* ordered Ge<sub>0.5</sub>Si<sub>0.5</sub>O<sub>2</sub> [Cmmm, orthorhombic], +2% [010] uniaxial strain: LDA (remark: doubtful: it includes the strain energy of another functional's geometry) energy relative to the unstrained cell 10.49 meV/atom
* GaAl2P3 [P3m1]: revPBE+D3(BJ) electron effective mass 0.34 m_e
* WCl<sub>6</sub> [Im-3m, cubic], biaxially strained by -0.5% in the (001) plane: rev-vdW-DF2 calculated band gap 1.77 eV
* Hg<sub>2</sub>AgF<sub>3</sub> [P-3m1, trigonal]: GGA-PBE formation energy -1.10 eV/atom
* Ga<sub>2</sub>Al<sub>2</sub>SnO<sub>8</sub> [C2/m, monoclinic]: GGA-PBEsol volume 11.0 Å³/atom
* CrBr<sub>3</sub>, ultrathin sheet, in-plane ε<sub>xx</sub> = ε<sub>yy</sub> = +1%: r2SCAN+rVV10 magnetic moment 0.75 μB/atom
* H12CuSnN2O6 [P-1], +3% biaxial strain in the (100) plane, other dimensions held: r2SCAN+D3(BJ) largest spin moment on one atom 0.641 μB, energy relative to the unstrained cell 3.148 meV/atom, mean in-plane stress, positive in tension 2.707 GPa
* WTaS<sub>3</sub>Se [Cm, monoclinic]: LDA density of states within about 0.4 eV of the Fermi level 0.415 states/eV per atom
* SnPbZr<sub>2</sub>O<sub>6</sub> [Pmm2, orthorhombic], +1.5% [010] uniaxial strain: SevenNet-l3i5 (machine-learned potential) energy relative to the unstrained cell 1.484 meV/atom, uniaxial stress, positive in tension 2.100 GPa
* BaPbZr<sub>2</sub>O<sub>6</sub> [P4/mmm, tetragonal]: MS2 calculated smallest direct gap 3.597 eV
* tetragonal NbHfSr₂O₆ [I4/m, No. 87]: GGA-PBEsol volume 13.2 Å³/atom
* GeSi7C8 [P3m1], +1.5% shear strain between [1-100] and [0001]: CHGNet 0.3.0 (machine-learned potential) energy relative to the unstrained cell 0.318 meV/atom, shear stress 0.632 GPa
* LiGa<sub>3</sub> [Pm-3m, cubic], in the unit cell of LiAl<sub>3</sub>: GGA-PBEsol lowest optical phonon at the zone centre (negative if imaginary) 94.08 cm⁻¹
* AsSbSe<sub>2</sub>Te [R3m, rhombohedral]: PBE+D3(BJ) elastic constant C33 50.41 GPa, elastic constant C44 35.85 GPa, Poisson's ratio (Hill average) 0.238
* MgTiO<sub>3</sub> [I4/mcm, tetragonal]: GGA-PBEsol (remark: doubtful) electron effective mass 0.76 m_e
* IrOTe [P3m1]: GGA-PBE lowest optical phonon at the zone centre (negative if imaginary) 153.3 cm⁻¹
* In<sub>3</sub>Li<sub>5</sub>O<sub>4</sub> [C2/m, monoclinic], at p = 5 GPa: GGA-PBE lattice constant a 8.732 Å, lattice constant b 5.752 Å, lattice constant c 5.765 Å, density 5.083 g/cm³, mean distance to the nearest neighbour 2.049 Å, mean distance from the Li site to its 2 nearest neighbours 1.982 Å
* beta-Sn: GGA-PBEsol volume 26.8 Å³/atom [lab value: volume 27.06 Å³/atom (298 K, diffraction)]
* ordered Ga<sub>0.5</sub>Al<sub>0.5</sub>P [R3m, rhombohedral]: GGA-PBEsol (remark: without LO-TO splitting) highest zone-center phonon 437 cm-1
* ordered W<sub>0.5</sub>Mo<sub>0.5</sub>O<sub>3</sub> [Imma, orthorhombic]: MACE-MPA-0 (machine-learned potential) volume 14.6 Å³/atom
* BiAsSe2Te, sheet, +2% biaxial strain in its plane: LDA (remark: doubtful) electron affinity 5.55 eV
* NbRuO<sub>4</sub> [Cmmm, orthorhombic], biaxially strained by -0.5% in the (010) plane: PET-MAD-S 1.6 (machine-learned potential) energy relative to the unstrained cell 1.004 meV/atom, mean in-plane stress, positive in tension -2.968 GPa
* AuCuPd [P2/m, monoclinic]: GGA-PBE calculated band gap 0.00 eV
* Hf<sub>2</sub>CS<sub>2</sub> [I4/mmm, tetragonal]: HSE calculated band gap 0.00 eV